Within PBEsol, LaZn2Al2 (P4/mmm) is found to have an atomic volume of 19.3 Å³/atom. As measured, LaZn2Al2 (I4/mmm) has a volume of 20.29 Å³/atom (diffraction).
CaRhAg (Imma) was studied in r2SCAN, where its DOS within ~0.2 eV of EF equals 0.678 states/eV per atom, its directionally averaged bare plasma frequency equals 3.757 eV and its bulk resistivity × MFP, directional mean equals 14.84 10⁻¹⁶ Ω m².
Within r2SCAN, ZnCd2C3N6 (C2/m, #12) (at 16 GPa) is found to have a minimum optical phonon frequency ω_min at the Γ point (imaginary modes negative) of 75.68 cm⁻¹.
SnInBiSe (P3m1) was studied in HSE06+D3(BJ), where its computed band-gap energy equals 0.27 eV.
Fr2AsOCl4F (I4mm, #107) (uniaxial strain ∥ [001]: -0.8%) was studied in PET-MAD-S 1.6 (machine-learned potential) (remark: without LO-TO splitting), where its highest-frequency Γ mode without LO–TO splitting equals 823 cm⁻¹.
Within r2SCAN, Zr4IrGa (I422, #97) is found to have a DOS within ~0.2 eV of EF of 0.822 states/eV per atom, a directionally averaged bare plasma frequency of 3.006 eV, an ab-plane unscreened plasma frequency of 1.819 eV, a c-axis Drude plasma frequency of 4.526 eV, a bulk resistivity × MFP, directional mean of 18.47 10⁻¹⁶ Ω m² and a (ρλ)_ab of 43.80 10⁻¹⁶ Ω m².
Within r2SCAN+D3(BJ), stibnite antimony trisulfide (Pnma, #62) (uniaxial strain ∥ [001]: +2%) is found to have an atomic volume of 24.9 Å³/atom. Experimentally, unstrained Sb2S3 (Pnma) has a volume of 24.25 Å³/atom (173 K, diffraction).
Within r2SCAN, half-Heusler TiPtSn is found to have a computed band-gap energy of 0.98 eV.
LN-type zinc metatitanate (uniaxial strain ∥ [0001]: -1.5%) was studied in r2SCAN+D3(BJ)-ATM, where its strain energy per atom equals 1.546 meV per atom and its uniaxial stress (tension positive) equals -3.241 GPa.
Within MACE-MPA-0 (machine-learned potential), YSc2AlO6 (R3, #146) is found to have a transverse wave speed cT in a polycrystalline solid of 4.258 km s⁻¹ and a Debye temperature derived from elastic moduli of 603.5 K.
Within rev-vdW-DF2, Ba2Au (I4/mmm, #139) is found to have a DOS within ~0.2 eV of EF of 0.889 states/eV per atom and a Fermi velocity averaged over the Fermi surface of 4.173 10⁵ m/s.
ordered Ba0.75Ca0.25S (Cmmm, #65) was studied in PBEsol, where its atomic volume equals 29.4 Å³/atom.